Calculated properties

## HfSnSe2Te2 (Pm)
optB88-vdW results
volume: 31 Å³/atom

## La3CdO (Pm-3m, cubic)
vdW-DF2 results
volume: 28 Å³/atom

## SiS2F5 (C2/m, monoclinic)
rVV10 results
volume: 15 Å³/atom

## YLuV2O8 (I-4)
SevenNet-0 (machine-learned potential) results
volume: 12 Å³/atom

## ScRbO2 (I-42d, tetragonal)
HSEsol results
volume: 19 Å³/atom
lab value: ScRbO2 (P63/mmc): volume 14.63 Å³/atom (diffraction)

## SnInSb (P3m1, trigonal), uniaxial strain ε = +1.5% along [0001]
rev-vdW-DF2 results
volume: 30 Å³/atom

## Rb5BrI4 (I4/mmm)
PBEsol+D3(BJ) results
volume: 44 Å³/atom

## Al3InSc2N6 (P3m1, trigonal)
N12 results
volume: 10 Å³/atom

## YIn2Si2 (I4/mmm, tetragonal)
MS1 results
volume: 23 Å³/atom

## Na2Li2CaP2 (R-3m)
r2SCAN+D3(BJ)-ATM results
volume: 19 Å³/atom

## CoNiCu (P4mm)
SevenNet-0 (machine-learned potential) results
volume: 11 Å³/atom

## La2SeSF2 (Imm2)
PET-MAD-S 1.6 (machine-learned potential) results
volume: 21 Å³/atom

## Cu2RuSc3 (P4/mmm, tetragonal)
GGA-PBEsol results
volume: 16 Å³/atom

## SrMgAgSn2 (I-4m2), -3% uniaxial strain along [001]
HSE results
volume: 26 Å³/atom

## Si5C (P3m1, trigonal), under 4 GPa pressure
LDA results
volume: 16 Å³/atom

## GdKTe2 (R-3m, rhombohedral)
r²SCAN results
volume: 36 Å³/atom
lab value: volume 35.66 Å³/atom (diffraction)

## Pb3Sn (R3m, rhombohedral)
HISS results
volume: 39 Å³/atom

## Al3NiW2 (R-3m, rhombohedral), uniaxial strain ε = -4.5% along [0001]
CHGNet 0.3.0 (machine-learned potential) results
volume: 14 Å³/atom

## GaRh2CaSi (I4mm, tetragonal)
PET-OMat-S (machine-learned potential) results
volume: 18 Å³/atom

## BN (Fmm2)
GFN1-xTB (tight binding) results
volume: 9 Å³/atom
lab value: BN (F-43m): volume 5.91 Å³/atom (diffraction)

## AlAg2La2 (Immm, orthorhombic)
r²SCAN results
volume: 26 Å³/atom

## double perovskite LuBa2SbO6
SevenNet-l3i5+D3(BJ) (machine-learned potential) results
volume: 15 Å³/atom

## NiPt2W (I-4m2, tetragonal)
GGA-PBEsol results
volume: 14 Å³/atom

## Zr3CuN4 (I4/mmm, tetragonal)
r2SCAN+D3(BJ)+SOC results
volume: 12 Å³/atom

## BiFe2NaO6 (R3, rhombohedral)
r²SCAN results
volume: 11 Å³/atom

## Zn2GeO4 (Cmmm, orthorhombic)
r2SCAN-L results
volume: 11 Å³/atom
lab value: Zn2GeO4 (R-3): volume 13.41 Å³/atom (diffraction)

## La2Sc (I4/mmm, tetragonal)
PET-OMat-S (machine-learned potential) results
volume: 33 Å³/atom

## ZrHfO4 (Pc, monoclinic), (001) in-plane biaxial strain of -0.5%
PET-OMat-S+D3(BJ) (machine-learned potential) results
volume: 11 Å³/atom

## Ba3OS2 (P-3m1), +0.8% uniaxial strain along [1-100]
MACE-MPA-0 (machine-learned potential) results
volume: 30 Å³/atom

## CuTlTe2 (I-42d), -1.5% biaxial strain in the (001) plane
PET-MAD-S 1.6 (machine-learned potential) results
volume: 31 Å³/atom

## B1 KF, (111) in-plane biaxial strain of +0.8%
SCAN results
volume: 19 Å³/atom
lab value: unstrained KF (Fm-3m): volume 19.11 Å³/atom (diffraction)

## ScBiSbInO6 (R3, rhombohedral)
SevenNet-0 (machine-learned potential) results
volume: 15 Å³/atom